{"formula": "Co2AgCuAl6", "sg": "P3m1, No. 156", "xc": "r²SCAN", "lattice constant a [Å]": 4.075, "lattice constant c [Å]": 10.16, "density [g/cm³]": 5.125, "mean distance to the nearest neighbour [Å]": 2.398, "shortest distance from Co to its first shell of neighbours [Å]": 2.335, "longest distance from Co to its first shell of neighbours [Å]": 2.789}
{"formula": "SiSe2", "sg": "Ibam, No. 72", "xc": "HSE06+D3", "calculated band gap [eV]": 2.94, "observed": "SiSe2 (phase not stated): band gap 2.4 eV"}
{"formula": "Hf3Sb4", "sg": "I4/mmm, No. 139", "xc": "vdW-DF3-opt1", "density of states within about 0.2 eV of the Fermi level [states/eV per atom]": 0.522}
{"formula": "MnFe3Co3Pt", "sg": "Pmm2, No. 25", "case": "+1.6% isotropic strain within the (010) plane", "xc": "PBEsol", "volume [Å³/atom]": 11.8}
{"formula": "ErIrSi3", "sg": "I4mm, No. 107", "case": "-0.8% [001] uniaxial strain", "xc": "SevenNet-l3i5 (machine-learned potential)", "energy relative to the unstrained cell [meV/atom]": 0.252, "uniaxial stress, positive in tension [GPa]": -0.617}
{"formula": "Cr2Pt2AgAu3", "sg": "Fmmm, No. 69", "xc": "HSE06", "formation energy [eV/atom]": -0.17}
{"formula": "BaLaPt", "sg": "P4/nmm, No. 129", "xc": "PBEsol", "calculated band gap [eV]": 0.00}
{"formula": "Sr2CoZnO2Te2", "sg": "P3m1, No. 156", "xc": "r2SCAN+rVV10", "largest spin moment on one atom [μB]": 2.426}
{"formula": "MnHg3S2Te2", "sg": "R-3m, No. 166", "xc": "PET-OMat-S (machine-learned potential)", "lowest optical phonon at the zone centre (negative if imaginary) [cm⁻¹]": -46.64}
{"formula": "SrMnAs2", "sg": "I4/mmm, No. 139", "case": "pressurized to 1.5 GPa", "xc": "PBEsol+DMFT", "largest lasting moment of a d shell in the paramagnet [μB]": 4.283, "largest instantaneous moment of a d shell [μB]": 4.369}
{"formula": "HfZrTi2Ni2Ru2", "sg": "P-4m2, No. 115", "xc": "SevenNet-l3i5 (machine-learned potential)", "lowest optical phonon at the zone centre (negative if imaginary) [cm⁻¹]": -69.46}
{"formula": "VPd6In", "sg": "P4/mmm", "xc": "rVV10", "lowest optical phonon at the zone centre (negative if imaginary) [cm⁻¹]": 87.99}
{"formula": "PrNi5", "sg": "P6/mmm, No. 191", "case": "+0.8% isotropic strain within the (0001) plane", "xc": "PBEsol+DMFT", "largest lasting moment of a d shell in the paramagnet [μB]": 0.172, "largest instantaneous moment of a d shell [μB]": 1.030, "mass enhancement of the quasiparticles": 1.752}
{"formula": "Mo2Ag3Co3", "sg": "Amm2, No. 38", "case": "+1.5% [010] uniaxial strain", "xc": "PBEsol", "magnetic moment [μB/atom]": 0.04}
{"formula": "CoAsS", "sg": "Pmn21, No. 31", "case": "initial space group: Pmn21", "xc": "PET-OMat-S (machine-learned potential)", "volume [Å³/atom]": 15.0, "observed": "CoAsS (Pca21): volume 14.49 Å³/atom (diffraction)"}
{"formula": "Sc4TiTe3", "sg": "Pm-3m, No. 221", "xc": "PBEsol", "density [g/cm³]": 5.245, "mean distance to the nearest neighbour [Å]": 2.891, "lattice constant a [Å]": 5.782, "mean distance from the Ti site to its 6 nearest neighbours [Å]": 2.891}
{"formula": "CrFeIr2", "sg": "Pmmm, No. 47", "case": "+3% isotropic strain within the (001) plane", "xc": "TM", "remark": "doubtful", "calculated band gap [eV]": 0.00}
{"formula": "Nb2Co4Pt3", "sg": "P-3m1", "xc": "PBEsol", "density [g/cm³]": 13.88, "mean distance to the nearest neighbour [Å]": 2.444, "lattice constant a [Å]": 4.228, "lattice constant c [Å]": 7.782, "mean distance from the Pt site to its 14 nearest neighbours [Å]": 2.769}
{"formula": "SnTe", "sg": "I4/mmm", "xc": "PBEsol", "volume [Å³/atom]": 31.4, "observed": "SnTe (Fm-3m): volume 31.45 Å³/atom (diffraction)"}
{"formula": "Ti2W2C3", "sg": "R-3m, No. 166", "xc": "HSE06", "formation energy [eV/atom]": -0.33}
{"formula": "BaNiPb2", "sg": "Cmcm, No. 63", "xc": "PBEsol", "volume [Å³/atom]": 27.3}
{"formula": "C4H10Cl2N6O4Zn", "sg": "P21/c", "xc": "DD-RSH-CAM", "calculated band gap [eV]": 8.76}
{"formula": "TaRu2Co", "sg": "Pmm2, No. 25", "xc": "SevenNet-l3i5 (machine-learned potential)", "remark": "without LO-TO splitting", "highest zone-center phonon [cm-1]": 235}
{"formula": "1T-PdSe2", "case": "-2.4% [0001] uniaxial strain", "xc": "HSE12s", "volume [Å³/atom]": 19.8, "observed": "unstrained PdSe2 (Pbca): volume 21.20 Å³/atom (diffraction)"}
{"formula": "Ca4AgO5", "sg": "I4/m, No. 87", "xc": "MACE-MPA-0 (machine-learned potential)", "volume [Å³/atom]": 13.9}
{"formula": "BaSr2Mg3O6", "sg": "C2, No. 5", "case": "shear strain of +1.5% between the [100] and [010] directions", "xc": "HSE06", "calculated band gap [eV]": 4.62}
{"formula": "CrNi6Sb", "sg": "P4/mmm, No. 123", "case": "-1.6% [110] uniaxial strain", "xc": "PBEsol", "volume [Å³/atom]": 11.5}
{"formula": "CaAgTeF", "sg": "P4/nmm, No. 129", "case": "-0.5% [001] uniaxial strain", "xc": "TASK", "remark": "doubtful", "hole mass (harmonic mean over directions) [m_e]": 0.607}
{"formula": "W2TiMoS8", "sg": "Pmm2, No. 25", "xc": "rev-vdW-DF2", "density of states within about 0.4 eV of the Fermi level [states/eV per atom]": 0.300}
{"formula": "Cd5ZnS4Te2", "sg": "P3m1, No. 156", "xc": "Stillinger-Weber (force field)", "volume [Å³/atom]": 26.5}
{"formula": "KNaSr2Cl6", "sg": "R3, No. 146", "case": "-0.8% isotropic strain within the (10-10) plane", "xc": "OFR2", "calculated smallest direct gap [eV]": 5.385}
{"formula": "TaV5Nb", "sg": "P-1, No. 2", "case": "pressurized to 5 GPa", "xc": "r²SCAN", "longest distance from V to its first shell of neighbours [Å]": 3.257, "change in volume [%]": -2.530}